Calculated properties

| formula | space group | system | expt. | method | remark | result |
|---|---|---|---|---|---|---|
| matlockite-type BaFI | - | -0.75% [110] uniaxial strain | - | DFT (PBEsol) | - | conduction-band effective mass 0.46 m_e |
| LaScO3 (lanthanum scandate) | P3m1, No. 156 | - | LaScO3 (Pnma): volume 13.31 Å³/atom (diffraction) | DFT (PBE) | - | mean atomic volume 14.2 Å³/atom |
| Ba4HfZrTi2O12 | Amm2 | -2% biaxial strain in the (100) plane | - | PET-OMat-S (machine-learned potential) | - | mean atomic volume 13.9 Å³/atom |
| intermetallic Rh2CoPtAl4 | P4/mmm, No. 123 | - | - | MACE-MPA-0 (machine-learned potential) | without LO-TO splitting | highest optical phonon frequency at Γ 351 1/cm |
| ruthenium cobalt silicide (RuCo3Si4) | R3, No. 146 | - | - | DFT (r2SCAN) | - | average DOS within approximately ±0.2 eV of the Fermi level 0.377 states/eV per atom; spin polarization near EF -60.82 %; maximum local spin moment 0.433 μ_B |
| Be3HgS2Se2 | Pmm2, No. 25 | -1% equibiaxial strain in (010) | - | DFT (r2SCAN) | - | largest Be–ligand distance in the first coordination shell 2.247 Å; strain perpendicular to the (010) plane 0.665 % |
| MnCdAsCl | R3m, No. 160 | - | - | DFT (PBE) | not the ground state | unit-cell parameter a 4.256 Å; c 21.16 Å; mass per unit volume 4.168 g/cc; average nearest-neighbor distance 2.539 Å; minimum distance from Mn to its nearest neighbors 2.507 Å; largest Mn–ligand distance in the first coordination shell 2.564 Å |
| Ga4TeSe3 | P3m1 | +1.5% uniaxial strain along [1-100] | - | HSE06@PBE | - | theoretical energy band gap 0.94 eV |
| hafnium zirconium chloride (HfZrCl8) | P2, No. 3 | at a pressure of 8 GPa | - | PBE+D3(BJ) | - | mean atomic volume 21.1 Å³/atom |
| W4PI | P4mm | - | - | optB88-vdW | - | mean atomic volume 18.7 Å³/atom |
| Re2SSe3 | P3m1, No. 156 | - | - | DFT (LDA) | - | mean atomic volume 18.0 Å³/atom |
| intermetallic Fe6PtNi | P-6m2, No. 187 | - | - | EAM (force field) | - | elastic tensor component C44 39.87 GPa; isotropic Poisson ratio (VRH) 0.390; polycrystalline P-wave velocity 4.224 km/s; polycrystalline transverse sound velocity 1.796 km/s; θD^el 266.8 K |